Simulation summary

When IrMn₃Ti₂Hf₂ (space group Pmmm) is calculated with BEEF-vdW, the calculated band gap is 0.0 eV. We ran PBE on NiFeMnB (space group I-4) and found that its volume is 9 Å³/atom. When C2HCl5 (space group Pnma) is calculated with rVV10, the mean electron mass is 2.02 m_e. When RuIrNi3Al5 (space group Cm) is calculated with HSE06, the calculated band gap is 0.0 eV. We ran r2SCAN on W (space group Pm-3n) (-0.5% [110] uniaxial strain) and found that its volume is 16 Å³/atom. In the lab, unstrained W (Pm-3n) shows a volume of 16.42 Å³/atom (diffraction). When SnV2S6 (space group C2/m) (no spin) is calculated with LDA (remark: doubtful: the result may owe much to the strain of another method's geometry), the density of states within about 0.4 eV of the Fermi level is 0.588 states/eV per atom. When Pt₄SnS₃Se₇ (space group P3m1) is calculated with rev-vdW-DF2, the energy of formation is -0.4 eV/atom. When ScHI₂ (space group R3m) (+3% [1-100]/[0001] shear strain) is calculated with HSE06+D3, the calculated band gap is 2.9 eV.